Compound; Symmetry; Case; Theory; Result; experiment
perovskite WLaN3; -; temp. 600 K; r2SCAN; "lattice thermal conductivity (kL) 4.0 W/mK; isotopically pure lattice thermal conductivity 4.0 W/mK; lattice thermal conductivity of a polycrystal with 100 nm grains 3.5 W/mK; thermal diffusivity due to phonons 1.4 mm²/s; heat capacity at constant volume (Cv) 2.94 MJ/(m³ K); mode-heat-capacity-weighted average anharmonic linewidth as a percentage of frequency 4.1"; -
YbRbO2; R-3m, #166; temp. 600 K; r2SCAN; "lattice thermal conductivity (kL) 4.1 W/mK; isotopically pure lattice thermal conductivity 4.1 W/mK; lattice thermal conductivity of a polycrystal with 100 nm grains 3.4 W/mK; thermal diffusivity due to phonons 1.7 mm²/s; heat capacity at constant volume (Cv) 2.44 MJ/(m³ K); mode-heat-capacity-weighted average anharmonic linewidth as a percentage of frequency 3.8"; -
Sn2Mg6Si; Immm, #71; temp. 600 K; r2SCAN; "lattice thermal conductivity (kL) 2.4 W/mK; isotopically pure lattice thermal conductivity 2.4 W/mK; lattice thermal conductivity of a polycrystal with 100 nm grains 1.8 W/mK; thermal diffusivity due to phonons 1.4 mm²/s; heat capacity at constant volume (Cv) 1.68 MJ/(m³ K); mode-heat-capacity-weighted average anharmonic linewidth as a percentage of frequency 3.3"; -
AlGa2MnS6; C2/c, #15; temp. 300 K; r2SCAN; "a-axis lattice thermal conductivity 4.3 W/mK; phonon thermal conductivity along b 4.6 W/mK; c-axis lattice thermal conductivity 5.1 W/mK"; -
CdI2-type TiCl2; -; temp. 300 K; r2SCAN+U+rVV10; "a-axis lattice thermal conductivity 11 W/mK; phonon thermal conductivity along b 11 W/mK; c-axis lattice thermal conductivity 1.4 W/mK"; -
ordered Hg0.5Zn0.5S; Pmn2_1, #31; temp. 300 K; r2SCAN; "a-axis lattice thermal conductivity 1.8 W/mK; phonon thermal conductivity along b 0.93 W/mK; c-axis lattice thermal conductivity 1.3 W/mK"; -
BaLa2ZnO5; I4/mcm; at 300 K; r2SCAN; "a-axis lattice thermal conductivity 2.4 W/mK; phonon thermal conductivity along b 2.4 W/mK; c-axis lattice thermal conductivity 2.8 W/mK"; -
reidite (ZrSiO4); -; temp. 300 K; r2SCAN; "a-axis lattice thermal conductivity 18 W/mK; phonon thermal conductivity along b 18 W/mK; c-axis lattice thermal conductivity 12 W/mK"; ZrSiO4 (zircon, I41/amd): thermal conductivity = 4.01 W/(m K) (single crystal, in the basal plane, 318.7 K, natural crystal with some impurity), thermal conductivity = 4.8 W/(m K) (along c, 298 K)
IrPTe; P2_1/c, #14; temp. 300 K; r2SCAN; "a-axis lattice thermal conductivity 35 W/mK; phonon thermal conductivity along b 37 W/mK; c-axis lattice thermal conductivity 42 W/mK"; -
Rb6OBr4; R-3c, #167; temp. 300 K; r2SCAN+rVV10; "a-axis lattice thermal conductivity 0.33 W/mK; phonon thermal conductivity along b 0.33 W/mK; c-axis lattice thermal conductivity 0.54 W/mK"; -
MgIn2O4; P4122; at 600 K; r2SCAN; "lattice thermal conductivity (kL) 6.8 W/mK; isotopically pure lattice thermal conductivity 6.8 W/mK; lattice thermal conductivity of a polycrystal with 100 nm grains 3.6 W/mK; thermal diffusivity due to phonons 2.2 mm²/s; heat capacity at constant volume (Cv) 3.09 MJ/(m³ K); mode-heat-capacity-weighted average anharmonic linewidth as a percentage of frequency 2.9"; -
M-type TaErO4; -; temp. 300 K; r2SCAN; "a-axis lattice thermal conductivity 7.0 W/mK; phonon thermal conductivity along b 4.5 W/mK; c-axis lattice thermal conductivity 6.8 W/mK"; -
SrMn2P4O14; P-1, #2; temp. 300 K; r2SCAN+U; "a-axis lattice thermal conductivity 3.0 W/mK; phonon thermal conductivity along b 2.8 W/mK; c-axis lattice thermal conductivity 2.1 W/mK"; -
CrPSeS3; C2/m, #12; temp. 600 K; r2SCAN+rVV10; "a-axis lattice thermal conductivity 6.3 W/mK; phonon thermal conductivity along b 4.5 W/mK; c-axis lattice thermal conductivity 0.81 W/mK"; -
RbBS3; P2_1/c, #14; temp. 600 K; r2SCAN; "a-axis lattice thermal conductivity 0.36 W/mK; phonon thermal conductivity along b 0.34 W/mK; c-axis lattice thermal conductivity 1.1 W/mK"; -
Sr3As2; Pnma, #62; temp. 300 K; r2SCAN+rVV10; "lattice thermal conductivity (kL) 1.5 W/mK; isotopically pure lattice thermal conductivity 1.5 W/mK; lattice thermal conductivity of a polycrystal with 100 nm grains 1.2 W/mK; thermal diffusivity due to phonons 1.2 mm²/s; heat capacity at constant volume (Cv) 1.27 MJ/(m³ K); mode-heat-capacity-weighted average anharmonic linewidth as a percentage of frequency 1.8"; -
NiMgF6; R-3, #148; temp. 300 K; r2SCAN+U; "lattice thermal conductivity (kL) 11 W/mK; isotopically pure lattice thermal conductivity 11 W/mK; lattice thermal conductivity of a polycrystal with 100 nm grains 7.4 W/mK; thermal diffusivity due to phonons 3.6 mm²/s; heat capacity at constant volume (Cv) 2.94 MJ/(m³ K); mode-heat-capacity-weighted average anharmonic linewidth as a percentage of frequency 1.8"; -
RhGaMgO4; Imma, #74; temp. 600 K; r2SCAN; "lattice thermal conductivity (kL) 22 W/mK; isotopically pure lattice thermal conductivity 22 W/mK; lattice thermal conductivity of a polycrystal with 100 nm grains 12 W/mK; thermal diffusivity due to phonons 6.0 mm²/s; heat capacity at constant volume (Cv) 3.63 MJ/(m³ K); mode-heat-capacity-weighted average anharmonic linewidth as a percentage of frequency 1.2"; -
CaTm2S4; Pnma; at 600 K; r2SCAN; "a-axis lattice thermal conductivity 1.6 W/mK; phonon thermal conductivity along b 2.6 W/mK; c-axis lattice thermal conductivity 1.4 W/mK"; -
Cu2ZnSnS4; P-42m; at 300 K; r2SCAN; "a-axis lattice thermal conductivity 10 W/mK; phonon thermal conductivity along b 10 W/mK; c-axis lattice thermal conductivity 9.1 W/mK"; Cu2ZnSnS4 (I-4): thermal conductivity = 4.72 W/(m K) (300 K), thermal conductivity = 5.1 W/(m K) (single crystal, 295 K, 3-omega method)
Na6CoS4; P63mc; at 300 K; r2SCAN; "a-axis lattice thermal conductivity 1.6 W/mK; phonon thermal conductivity along b 1.6 W/mK; c-axis lattice thermal conductivity 1.8 W/mK"; -
VSbO4; P21/c; at 600 K; r2SCAN; "lattice thermal conductivity (kL) 13 W/mK; isotopically pure lattice thermal conductivity 13 W/mK; lattice thermal conductivity of a polycrystal with 100 nm grains 8.6 W/mK; thermal diffusivity due to phonons 3.7 mm²/s; heat capacity at constant volume (Cv) 3.44 MJ/(m³ K); mode-heat-capacity-weighted average anharmonic linewidth as a percentage of frequency 1.8"; -
ZnSiP; Cm, #8; temp. 300 K; r2SCAN+rVV10; "lattice thermal conductivity (kL) 12 W/mK; isotopically pure lattice thermal conductivity 13 W/mK; lattice thermal conductivity of a polycrystal with 100 nm grains 8.8 W/mK; thermal diffusivity due to phonons 6.4 mm²/s; heat capacity at constant volume (Cv) 1.90 MJ/(m³ K); mode-heat-capacity-weighted average anharmonic linewidth as a percentage of frequency 1.2"; -
1T-ZrS2; P-3m1; at 300 K; r2SCAN+rVV10; "lattice thermal conductivity (kL) 12 W/mK; isotopically pure lattice thermal conductivity 13 W/mK; lattice thermal conductivity of a polycrystal with 100 nm grains 6.3 W/mK; thermal diffusivity due to phonons 7.6 mm²/s; heat capacity at constant volume (Cv) 1.63 MJ/(m³ K); mode-heat-capacity-weighted average anharmonic linewidth as a percentage of frequency 3.8"; thermal conductivity = 2.22 W/(m K)